Crystal & Space group & System & Method & Remark & Result & experimental value \\
\hline
Sn$_4$Ge$_9$Si$_3$ & #8 & - & TPSS & - & atomic volume 25.7 Å³ per atom & - \\
fluorite-type magnesium fluoride & #225 & - & PBEsol & - & B$_0$ 113 GPa & MgF2 (P42/mnm): bulk modulus 99.1 GPa \\
NaTl-type lithium aluminide & - & - & SCAN & - & atomic volume 15.8 Å³ per atom & - \\
Ta$_3$Mo$_5$Si$_8$ & #25 & - & PBE & - & atomic volume 15.3 Å³ per atom & - \\
BaNi2PbSi & I4mm & on the lattice of BaNi2GeSi & PBE & - & DOS near E$_F$ (about ±0.2 eV) 0.701 states/eV per atom & - \\
beta-quartz germania & #180 & - & PBE & - & density 3.435 g/cc; average nearest-neighbor distance ⟨d$_{NN}$⟩ 1.752 angstrom; lattice parameter along the a axis 5.427 angstrom; lattice constant c 5.948 angstrom; Ge-site bond length averaged over the 4 nearest neighbours 1.752 angstrom & GeO2 (phase not stated): density 4.25 g/cm³ \\
Bi$_2$FeAlO$_6$ & #146 & - & vdW-DF-C09 & - & largest single-site spin moment (m$_{max}$) 3.917 μ_B & - \\
MoSSe & #187 & - & SevenNet-0+D3(BJ) (machine-learned potential) & without LO-TO splitting & highest optical phonon frequency at Γ 436 1/cm & MoSSe (Janus 2H-type monolayer, P3m1): highest zone-centre phonon 441 cm⁻¹ (monolayer, 298 K, Raman) \\
GeBiSbSe$_4$ & #119 & pressurized to 6 GPa & PBEsol & - & relative change in volume ΔV/V$_0$ -8.430 % & - \\
PdFe2 & Fmmm & - & PBE & - & magnetic moment per atom 1.94 μB per atom & - \\
NbWCr2N2 & P4/nmm & P4/nmm order with 50% unlike pairs & WC & - & DOS near E$_F$ (about ±0.4 eV) 0.449 states/eV per atom & - \\
Al$_2$B$_4$N$_5$As & #8 & - & rVV10 & - & atomic volume 12.9 Å³ per atom & - \\
WMoSe$_2$Te$_2$ & #156 & +6.75% shear, axes [11$\bar{2}$0] and [0001] & GW (G0W0@PBE) & - & calculated minimum direct band gap 1.559 eV & - \\
In$_2$GaAl$_2$As$_5$ & #44 & - & PET-OMat-S (machine-learned potential) & - & atomic volume 25.8 Å³ per atom & - \\
In$_4$GaP$_5$ & #8 & (010) in-plane biaxial strain of -3% & LDA & - & lattice parameter along the a axis 13.06 angstrom; cell length b 4.154 angstrom; lattice constant c 9.656 angstrom; density 4.976 g/cc; average nearest-neighbor distance ⟨d$_{NN}$⟩ 2.417 angstrom; shortest In–X distance (X in the first shell) 2.476 angstrom & - \\
Sr4N2O & I4/mmm & - & MACE-MPA-0 (machine-learned potential) & without LO-TO splitting & highest optical phonon frequency at Γ 436 1/cm & - \\